First-principles data

Nb5MoCN5 (P3m1) by PBEsol → average volume per atom 10.6 Å^3/atom
F2H4KNa5 (Cmmm) by r²SCAN+D4 → calculated band gap E_g 4.58 eV
Ba5SSeTe3 (Cm) by PBEsol → ΔH_f -1.90 eV/atom
BMg3N3 (P4/mmm), +2% uniaxial strain along [001], other dimensions held by HSE06 → calculated smallest direct gap 1.675 eV
FeSi4 (Fmmm) by HSE06 → DOS within ~0.4 eV of E_F 0.253 states/eV per atom
O2SrZn (R-3m), at 3 GPa by PBEsol → calculated smallest direct gap 3.118 eV [measured: O2SrZn (Pnma): band gap = 3.95 eV (nanostructure, optical absorption edge)]
NaSTeY (R3m), on the lattice of YInSTe by rSCAN → calculated smallest direct gap 2.126 eV
LuO2 (Immm) by r2SCAN → average volume per atom 12.7 Å^3/atom
HfNTi2 (Cmmm) by PBEsol → Poisson's ratio (Voigt–Reuss–Hill average) 0.242, longitudinal wave speed c_L in a polycrystal 5.887 km s⁻¹, isotropic aggregate V_S 3.434 km s⁻¹, Debye temperature Θ_D from the average sound velocity 465.4 K
tetradymite (Bi2STe2), +3.6% shear strain between [11-20] and [0001] by HSE06 → calculated smallest direct gap 0.727 eV [measured: unstrained Bi2STe2 (R-3m): band gap = 0.22 eV (polycrystal, from the Seebeck coefficient against temperature)]
GeMgV (P4/nmm), at 6 GPa by HSEsol → average volume per atom 15.3 Å^3/atom
CrFeCoPb (F-43m) by r2SCAN (remark: doubtful) → lowest zone-center optical phonon frequency (negative if imaginary) -34.24 1/cm
Cd3SSeTe (Imm2) by Stillinger-Weber (force field) (remark: without LO-TO splitting) → highest-frequency Γ mode without LO–TO splitting 363 1/cm
Na2Pd3Se4 (Fmmm) by r²SCAN+rVV10 (remark: doubtful: the gap is so narrow that the bands may be crossed or inverted) → calculated band gap E_g 0.14 eV
IrSbZr (F-43m) by PBEsol → ε_s 22.1
CMn2 (I4/mcm) by PBEsol+DMFT → highest long-lived on-site d-electron moment in the paramagnetic (PM) phase 1.054 Bohr magnetons, maximum short-time (τ = 0) d-shell moment 2.270 Bohr magnetons, quasiparticle mass enhancement 2.344
CdHfO3 (Cmcm) by MACE-MPA-0 (machine-learned potential) → lowest zone-center optical phonon frequency (negative if imaginary) 49.82 1/cm
HfNbSi (Ima2) by LDA → DOS within ~0.2 eV of E_F 0.593 states/eV per atom
B7N3P2Sb2 (R3m) by PET-MAD-S 1.6 (machine-learned potential) (remark: doubtful: the cell is unstable against strain in DFT) → single-crystal elastic constant C11 -212.5 GPa, single-crystal elastic constant C12 543.5 GPa, single-crystal elastic constant C13 107.3 GPa, single-crystal elastic constant C33 416.9 GPa, single-crystal elastic constant C44 24.61 GPa
BIrNi2Zn (P4/mmm) by PBEsol → average volume per atom 11.5 Å^3/atom
CdSe3TeZn3 (R3m) by SevenNet-l3i5 (machine-learned potential) → lowest zone-center optical phonon frequency (negative if imaginary) 46.39 1/cm
Al3AsGaP3 (Pmm2) by r2SCAN → calculated band gap E_g 1.73 eV
CoSi2 (P4/mmm) by PBEsol → average volume per atom 12.3 Å^3/atom [measured: CoSi2 (Fm-3m): volume = 12.87 Å³/atom (diffraction)]
ScAlO3 (R-3c) by PBEsol (remark: doubtful: the cell is unstable against strain in DFT) → single-crystal elastic constant C11 85.81 GPa, single-crystal elastic constant C12 517.0 GPa, single-crystal elastic constant C13 91.88 GPa, single-crystal elastic constant C33 316.7 GPa, single-crystal elastic constant C44 104.0 GPa
InTe (Fm-3m), +2.4% biaxial strain in the (111) plane by HSE06 (remark: doubtful: the k-mesh, or the interpolation on it, may be too coarse; without LO-TO splitting) → highest-frequency Γ mode without LO–TO splitting 80 1/cm
GePd2S8Si (P-1) by PBEsol → calculated band gap E_g 0.43 eV
CdH5Na3 (I4/mcm) by PBEsol (remark: without LO-TO splitting) → highest-frequency Γ mode without LO–TO splitting 1574 1/cm
HfMn3Nb2 (P4/mmm) by PET-OMat-S (machine-learned potential) → incompressibility 186 GPa
TiRhCuGa (F-43m), on the lattice of TiRhCuSn by PBEsol → calculated band gap E_g 0.00 eV
GeN8Si3Zn4 (P1) by PET-MAD-S 1.6 (machine-learned potential) → average volume per atom 10.5 Å^3/atom
MgWO4 (I41/a) by PBEsol → mean high-frequency relative permittivity 4.435, isotropically averaged refractive index n(λ → ∞) 2.106 [measured: MgWO4 (P2/c): refractive index = 2.2027 (at 633 nm, greatest principal value, prism coupler)]
GePbZr4 (Imma) by r2SCAN → calculated density 8.117 g/cm³, mean nearest-neighbor separation 2.871 Å, a-axis lattice constant 5.742 Å, lattice parameter b 5.782 Å, lattice constant c 15.89 Å, mean bond length between the Pb site and its 9 nearest neighbours 2.985 Å